Simulation summary

Formula & Space group & System & lab value & Functional & Result \\
\hline
ordered LaIn0.5Al0.5O3 & No. 36 & - & - & r²SCAN+rVV10 & elastic shear modulus 39 GPa; Young modulus 105 GPa \\
ZnMn2N & No. 63 & - & - & r2SCAN & net magnetic moment μ 0.0 μB/atom \\
AuBaC4 & No. 191 & - & - & r²SCAN+rVV10 & weighted surface energy of the Wulff shape 0.94 J m-2; Wulff area fraction of the main facet family 46 %; flatness of the equilibrium crystal shape 3.45; degree of elongation of the equilibrium particle shape 1; sphericity of the Wulff shape 0.74; formation energy of a 5 nm nanoparticle -0.141 eV atom⁻¹ \\
LiLa7Ni8O32 & No. 1 & - & - & HSE06 & density ρ 5.20 g/cm3; energy relative to the most stable decomposition products 231 meV per atom \\
Bi3Ca3Ba2 & No. 193 & face: (0 0 1) & - & a learned potential, on slabs that it relaxed and DFT didn't & weighted surface energy ⟨γ⟩ from the Wulff construction (slabs optimised with an ML potential, not with DFT) 0.51 J m-2; relative area of the predominant {hkl} family on the equilibrium crystal shape (ECS), from MLIP-optimized slabs without DFT reoptimization 54 %; Wulff shape flatness (MLIP-relaxed slabs, no DFT relaxation) 1.71; elongation of the equilibrium crystal shape from slabs relaxed with a machine-learned potential rather than DFT 1; ECS sphericity from MLFF-relaxed slabs without DFT relaxation 0.92; {001} contribution to the surface area of the equilibrium crystal shape (ECS), from slabs optimized with an ML potential rather than DFT 3 % \\
Li5NaO3 & No. 129 & - & - & r2SCAN & volume per atom 9 Å^3/atom \\
ThLaC2 & No. 166 & - & - & r²SCAN+rVV10 & net magnetic moment μ 0.0 μB/atom \\
cubic Sn2K2O3 & - & - & - & HSE06 & formation energy -1.4 eV atom⁻¹ \\
ordered Cs0.5Li0.5CaReO5 & No. 63 & - & - & r2SCAN & formation energy -2.3 eV atom⁻¹ \\
Pd4Te & P-421c & - & - & LDA & net magnetic moment μ 0.0 μB/atom \\
ordered Cs0.5Na0.5F (011) surface & No. 62 & - & - & r²SCAN+rVV10 & specific surface energy 0.5 J m-2 \\
Ir2Co & No. 71 & - & - & r2SCAN & net magnetic moment μ 0.5 μB/atom \\
Au4CuRb & No. 187 & - & - & r2SCAN & elastic shear modulus 22 GPa; Young modulus 61 GPa \\
BiI3O9 & No. 14 & - & - & r2SCAN & net magnetic moment μ 0.0 μB/atom \\
Nb2CP MAX phase (10-10) surface & - & - & - & r2SCAN & adsorption energy of intact H2O (r²SCAN) -0.88 eV \\
CuBiP2Se6 & No. 163 & - & band gap 1.2 eV (powder, 295 K, diffuse reflectance) & HSE06+D3 & theoretical E_g (direct) 1.84 eV; density ρ 5.78 g/cm3; energy relative to the most stable decomposition products 7 meV per atom \\